| crystal | space group | method | volume [Å³ per atom] | experiment |
|---|---|---|---|---|
| Na3GaV2O4 | R-3m, No. 166 | r2SCAN | 12.4 | - |
| Sb3AsO6 | P213, No. 198 | HSE06 | 26.6 | - |
| barium molybdate(VI) | P21/c, No. 14 | r²SCAN+U | 15.0 | BaMoO4 (I41/a): volume 16.67 Å³/atom (298 K, diffraction) |
| CsScTe2 | R-3m, No. 166 | HSE06 | 36.0 | - |
| ScTiN2 | R-3m, No. 166 | r2SCAN | 10.3 | - |
| Ba2CeS4 | Pbam, No. 55 | r²SCAN+rVV10 | 29.6 | - |
| TiNb2C3 | C2/m | r2SCAN | 10.9 | - |
| niobium(IV) oxide | P21/c, No. 14 | optB86b-vdW | 11.8 | NbO2 (I41/a): volume 11.69 Å³/atom (diffraction) |
| Sn2SeS | Pmn21, No. 31 | r2SCAN | 27.0 | - |
| Li3TlF6 | R3, No. 146 | r²SCAN+rVV10 | 10.6 | - |
| Ba4P6N12S | I-43m, No. 217 | r²SCAN+rVV10 | 15.8 | - |
| CaZn | Pm-3m, No. 221 | PBEsol | 23.6 | - |